First-principles data

PBEsol run on Ca₂ZrTiO₆ [P4/mmm, No. 123] finished: ΔH_f = -3.18 eV atom⁻¹
PET-OMat-S (machine-learned potential) run on Pb4SSe3 [P4/mmm], -3% uniaxial strain along [001] finished: strain energy E_s = 10.42 meV/atom, longitudinal stress in uniaxial tension (+) or compression (−) = -4.049 GPa
PBEsol run on alpha-cesium tin triiodide, -1.2% uniaxial deformation along [111] finished: V/N = 46.6 Å3/atom; vs experimental value: unstrained CsSnI3 (Pnma): volume 43.59 Å³/atom (300 K, diffraction)
vdW-DF-cx run on TaNbS₅ [Amm2, No. 38] finished: computed band gap = 0.00 eV
MACE-MPA-0 (machine-learned potential) run on IrNiCu [P3m1] finished: V/N = 12.7 Å3/atom
LDA run on GaAl₂Sb₂As [Imm2, No. 44] (remark: doubtful) finished: m_e* = 0.15 mₑ
MACE-MPA-0+D3(BJ) (machine-learned potential) run on Mg2ZrGeO6 [Pmm2] finished: V/N = 13.0 Å3/atom
EAM (force field) run on TiTaW₂Mo₄ [P4/mmm, No. 123] finished: frequency of the lowest Γ-point optical mode (negative values denote imaginary frequencies) = 114.6 cm^-1
PET-OMat-S (machine-learned potential) run on beta-Si3N4 [P63/m], at 3 GPa finished: V/N = 10.5 Å3/atom; vs experimental value: Si3N4 (P63/m) at ambient pressure: volume 10.39 Å³/atom (150 K, diffraction)
PBE run on MgGa₂As₂ [R3̄m, No. 166] finished: ρ = 4.737 g cm⁻³, mean NN distance = 2.581 Å, lattice parameter along the a axis = 3.942 Å, cell parameter along the c axis = 24.51 Å, mean Ga-site bond distance (CN = 4) = 2.524 Å
r2SCAN run on Au₂BiScO₄ [P3̄m1, No. 164], (0001)-plane biaxial strain: -1.5% finished: lattice parameter along the a axis = 3.389 Å, ρ = 9.432 g cm⁻³, mean NN distance = 2.090 Å, minimum first-shell coordination distance d_min of Sc = 2.169 Å, longest Sc–X distance (X = first-shell neighbor) = 2.169 Å, strain component in the direction normal to (0001) = 1.127 %
PBEsol run on Cs₂AuAsCl₆ [P4/mmm, No. 123] (remark: doubtful: the k-mesh, or the interpolation on it, may be too coarse) finished: DOS at the Fermi level = 0.122 states/eV per atom